Simulation summary

molybdenum hemicarbide (P-31m, No. 162), B atom occupying a C lattice site (site 1 of 2), 1 in 9 by r2SCAN => substitution energy E_sub 0.15 eV
O'3-sodium nickelate(100) (C2/m, No. 12), 7.5 Å film by LDA => magnetic moment 0.26 μB per atom
SrPtAl3 (Fmm2, No. 42) by PBEsol => density of states within about 0.4 eV of the Fermi energy 0.473 states/eV per atom, Hill-averaged shear modulus GH 37.70 GPa, Young's modulus E in the Hill approximation 97.84 GPa, isotropic Poisson ratio (VRH) 0.298, longitudinal sound velocity vl (polycrystalline) 4.706 km s⁻¹, polycrystalline transverse sound velocity 2.527 km s⁻¹
Zr3Ti3GeSi2 (P-62m) by HSE06 => density of states within about 0.2 eV of the Fermi energy 0.439 states/eV per atom
NbFeIr2 (P4/mmm, No. 123), Ta atom occupying a Nb lattice site, 1 in 8 by PBEsol => lattice parameter along the a axis 3.831 Å, c-axis length 3.770 Å, average nearest-neighbor distance at the 12-coordinate dopant site 2.695 Å, lattice volume change on a per-atom basis 0.017 %
CsBaIrH6 (F-43m, No. 216), Sn atom occupying an Ir lattice site, 1 in 8 by r2SCAN => net spin magnetic moment per cell 1 Bohr magnetons, maximum local spin moment 0.023 Bohr magnetons
C14 MgIr2(10-10), 8.9 Å film by HSE06 => workfunction 4.13 eV
RbAu3Si (R3m) by PBEsol => atomic volume 22.7 Å³ per atom
Cd2HgZnSe4 (Amm2, No. 38), neutral Hg-site vacancy, 32-atom cell by r2SCAN+D4 (remark: doubtful: the moment doesn't fit the electron count, so bands are partly filled on this k-mesh) => calculated widest gap in the density of states around EF 0.843 eV, calculated energy gap between occupied and unoccupied states 0.000 eV
YTiCu2Pd4 (Pmm2, No. 25) by PBEsol => atomic volume 15.2 Å³ per atom
In7GaAl2P6As4 (C2, No. 5) by r2SCAN => atomic volume 25.1 Å³ per atom
IrCuAl2 (Cmme, No. 67) by LDA => density of states within about 0.4 eV of the Fermi energy 0.090 states/eV per atom
SrLa4Pt4, (100) film, about 10 Å thick (on the ordered crystal's own axes), with Y for the outermost La by HSE06 => calculated band gap Eg 0.00 eV
chalcopyrite ZGP, Au atom occupying a Ge lattice site, 1 in 8 by r2SCAN => calculated widest gap in the density of states around EF 0.824 eV, calculated energy gap between occupied and unoccupied states 0.000 eV [experiment: undoped ZnGeP2 (I-42d): band gap = 2.05 eV (experimental pseudodirect gap quoted from Landolt-Börnstein)]
dizirconium carbide(11-20) (R-3m, No. 166), 5.0 Å film by r2SCAN+rVV10 => workfunction 3.21 eV
HfP2O6ClF (P3m1, No. 156) by MS2 (remark: doubtful) => effective mass of electrons 1.07 m_0
Ir5RhCo10 (C222, No. 21) by PBEsol => atomic volume 11.7 Å³ per atom
Ca3Ir2Ga (R-3c, No. 167), Li atom occupying a Ga lattice site, 1 in 4 by MS1 (remark: doubtful: it includes the strain energy of another functional's geometry) => substitution energy E_sub 1.88 eV
MgRhCu2 (P4/mmm, No. 123), neutral interstitial H, 32-atom cell, from the pure elements by HSE06 (remark: doubtful: it includes the strain energy of another functional's geometry) => defect formation enthalpy ΔHf -0.47 eV
HfIn2(001) (I41/amd, No. 141), 20.1 Å film by HSE06 => workfunction 3.84 eV
Cd7SSe2Te4 (Cm, No. 8), neutral Cd-site vacancy (site 4 of 7), 28-atom cell by r2SCAN (remark: doubtful: the moment doesn't fit the electron count, so bands are partly filled on this k-mesh) => net spin magnetic moment per cell 1.333 Bohr magnetons, maximum local spin moment 0.353 Bohr magnetons
Co5Ge (Cmmm, No. 65), neutral Co-site vacancy (site 3 of 3), 36-atom cell, Co-rich by PBEsol => defect formation enthalpy ΔHf 1.74 eV
TiPt5(100) (Cmmm, No. 65), 5.8 Å film by HSE06 => calculated band gap Eg 0.00 eV
NaLa2FeO6 (R-3, No. 148), neutral La-site vacancy, 30-atom cell by PBEsol => net spin magnetic moment per cell 12 Bohr magnetons, maximum local spin moment 2.207 Bohr magnetons